Simulation summary

crystal & symmetry & case & functional & remark & result & observed \\
\hline
NbPtGe & P$\bar{6}$m2, no. 187 & neutral $\mathrm{Ge_{Nb}}$ center, 36-atom cell, from the pure elements & LAK & doubtful: it includes the strain energy of another functional's geometry & ΔE$_f$ 2.11 eV & - \\
HfFe$_4$Pd & F$\bar{4}$3m, no. 216 & neutral $\mathrm{Pd_{Hf}}$ center, 24-atom cell, from the pure elements & r2SCAN+rVV10 & doubtful: it includes the strain energy of another functional's geometry & ΔE$_f$ 1.37 eV & - \\
Pd$_4$Si & - & (101) film, about 9 Å thick, with Ag for the outermost Pd & DFT (r2SCAN) & - & density of states N(E) averaged over approximately E$_F$ ± 0.2 eV 0.347 states/eV per atom & - \\
MgPt$_2$Al & I4/mmm, no. 139 & - & DFT-PBEsol & - & density of states N(E) averaged over approximately E$_F$ ± 0.4 eV 0.284 states/eV per atom & - \\
ordered CaCuAs$_{0.5}$Sb$_{0.5}$ & P$\bar{6}$m2, no. 187 & neutral $\mathrm{As_{i}}$ center, 24-atom cell, from the pure elements & r2SCAN+SOC & - & ΔE$_f$ 1.60 eV & - \\
Ba$_6$Au$_2$Al & Fmmm, no. 69 & neutral $\mathrm{v_{Ba}}$ center (9-fold site), 27-atom cell & DFT-PBEsol & - & density of states N(E) averaged over approximately E$_F$ ± 0.4 eV 0.899 states/eV per atom & - \\
rutile SnO2 & P42/mnm & - & r2SCANh & - & calculated widest gap in the density of states around E$_F$ 2.695 eV; calculated HOMO-LUMO energy gap ΔE$_{HL}$ 2.695 eV & band gap = 3.59 eV \\
γ-MnO2 & C2/m & (001) surface, 19.6 Å film & DFT-PBEsol & not the ground state; doubtful & electron work function 6.70 eV & MnO2 (β, P42/mnm): work function = 5.38 eV (pyrolytic, high vacuum after heat treatment) \\
MnPt$_6$Zn$_5$ & Cmmm, no. 65 & (010) facet, 6.0 Å film & MACE-MPA-0 (machine-learned potential) & not the ground state & E$_{surf}$ 1.40 J m-2 & - \\
double perovskite Cs2NaSbCl6 & Fm-3m & neutral Cl vacancy, 40-atom cell & DFT (r2SCAN) & doubtful & calculated widest gap in the density of states around E$_F$ 1.412 eV & - \\
silicon (Si) & Ia$\bar{3}$, no. 206 & $\mathrm{As_{Si}}$ center, 1 in 64 & SCC-DFTB (tight binding) & - & calculated HOMO-LUMO energy gap ΔE$_{HL}$ 0.000 eV & - \\
Ge$_7$S$_3$Se$_4$ & Cm, no. 8 & neutral $\mathrm{v_{Ge}}$ center (site 5 of 7), 42-atom cell & DFT-PBEsol & - & average outward breathing displacement of the defect's nearest neighbours 0.127 Å; largest host-atom relaxation distance 0.231 Å & - \\
Hf$_2$TiS$_6$ & - & neutral $\mathrm{S_{Hf}}$ center in a sheet, 36-atom cell & DFT (r2SCAN) & doubtful & electron affinity 5.29 eV & - \\
2H-niobium disulfide & - & $\mathrm{Ce_{Nb}}$ center, 5.56% Ce & r2SCAN+D3(BJ) & doubtful: the cells may differ in a second way, such as a distortion that only some of them made, so their differences needn't come from the stated change & density of states N(E) averaged over approximately E$_F$ ± 0.4 eV 0.611 states/eV per atom & - \\
InGaAlP$_3$ & P1, no. 1 & neutral $\mathrm{P_{i}}$ center, 24-atom cell & hybrid DFT (HSE06) & doubtful & total spin moment per cell 0.500 Bohr magnetons; maximum atom-resolved spin moment 0.101 Bohr magnetons & - \\
Zr$_3$Ir$_2$PdAl$_3$ & P$\bar{6}$2m, no. 189 & (10$\bar{1}$0) facet, 18.5 Å film & hybrid DFT (HSE06) & - & calculated E$_g$ 0.00 eV & - \\